DFT results

Al$_3$In$_2$As$_4$Sb (space group R3m) by PBEsol => harmonic mean of the directional hole effective masses 0.125 m₀, Voigt–Reuss–Hill shear modulus 31.26 GPa, E$_{VRH}$ 79.99 GPa, C$_{11}$ 107.5 GPa, C$_{12}$ 39.19 GPa
WO$_3$ (space group Pbcn), under uniaxial strain of +1% in the [100] direction, other dimensions fixed by PBEsol => energy difference ΔE with respect to the unstrained lattice 0.289 meV/atom, uniaxial stress (+ tensile, − compressive) 0.673 GPa
GaAlCdSe$_3$Te (space group P1), +3% (100) biaxial strain by r2SCAN => cell parameter a 5.758 Å, b-axis lattice constant 6.159 Å, c-axis lattice parameter 7.054 Å, density 4.712 g/cm3, nearest-neighbor distance averaged over all atoms 2.490 Å, shortest Ga nearest-neighbour distance 2.440 Å
Heusler Cu$_2$MnSb by HSE06 => lowest zone-center optical phonon frequency (negative if imaginary) 93.49 cm^-1
Al$_4$N$_3$P (space group P-43m) by r2SCAN (remark: without LO-TO splitting) => top zone-centre optical mode 592 cm^-1
In$_2$Rb$_2$As$_2$O (space group C2/m) by PBEsol => atomic volume 27.1 A^3/atom
HgI$_2$ (space group Cmc2$_1$), pressurized to 2 GPa by rVV10 => atomic volume 35.3 A^3/atom; vs experiment: HgI2 (Cmc21) at ambient pressure: volume 40.75 Å³/atom (diffraction)
CuF$_3$ (space group P6$_3$22) by r2SCAN => atomic volume 10.6 A^3/atom
SrCaC₂O₆ (space group R3̄) by PBEsol => atomic volume 13.2 A^3/atom; vs experiment: SrCaC2O6 (Pmc21): volume 12.24 Å³/atom (diffraction)
FeK$_2$GeTe$_4$ (space group I-42m), [001] axis strained uniaxially by -0.5% by mTASK => largest atomic spin magnetic moment 3.629 μB
Ag$_4$CaBaS$_4$ (space group C2/m) by HSE06 (remark: without LO-TO splitting) => top zone-centre optical mode 271 cm^-1
half-Heusler TiRhSb (space group F-43m) by PET-OMAD-S (machine-learned potential) => atomic volume 18.6 A^3/atom
ZnRa$_2$TeO$_6$ (space group Fm-3m) by LDA => calculated energy gap 0.67 eV
ScBiO$_3$ (space group R3c) by PBEsol => C$_{44}$ 49.22 GPa, highest Γ-point phonon frequency of the simulation cell 650.1 cm^-1, isotropic Poisson ratio (VRH) 0.307, polycrystalline P-wave velocity 4.896 km/s, polycrystalline transverse sound velocity 2.582 km/s, θ$_D$ from elastic constants 360.8 K
NbTl$_2$RbSe$_4$ (space group I-42m) by AM05 => atomic volume 32.7 A^3/atom
Cd$_5$S$_2$Te$_3$ (space group R3m) by r2SCAN => conduction-band effective mass 0.11 m₀
Cs$_2$SbOF$_5$ (space group I4mm), lattice fixed to that of Cs$_2$BiOF$_5$ by HSE06 => calculated minimum direct band gap 5.012 eV
SnCa$_2$Te$_3$ (space group C2/m) by HSE06 => calculated energy gap 1.57 eV
AgCuCl6 (space group P312) by PBEsol => ΔE$_f$ -0.25 eV atom⁻¹
α-SnS, under uniaxial strain of -2.25% in the [010] direction, other dimensions fixed by PBEsol => calculated minimum direct band gap 0.575 eV; vs experiment: unstrained SnS (orthorhombic layered, Pnma): smallest direct gap 1.33 eV (single crystal, 300 K, spectroscopic ellipsometry)
AlInNa$_2$Se$_2$S$_2$ (space group C2) by HSE06 (remark: doubtful: it includes the strain energy of another functional's geometry) => mixing energy relative to Na$_2$InAlSe$_4$ and Na$_2$InAlS$_4$ in the I-4 structure 3.284 meV/atom
Pt$_2$PdSrO$_6$ (space group Cmmm), under biaxial strain of +4.5% in the (100) plane, other dimensions fixed by r2SCAN => nearest-neighbor distance averaged over all atoms 2.108 Å, shortest Pd nearest-neighbour distance 2.089 Å, longest Pd bond length in the first coordination shell 2.089 Å
TlNa$_2$PSe$_4$ (space group I-42m), pressurized to 6 GPa by PBEsol (remark: without LO-TO splitting) => top zone-centre optical mode 426 cm^-1
zinc-blende MgSe (space group F-43m) by LDA => atomic volume 25.4 A^3/atom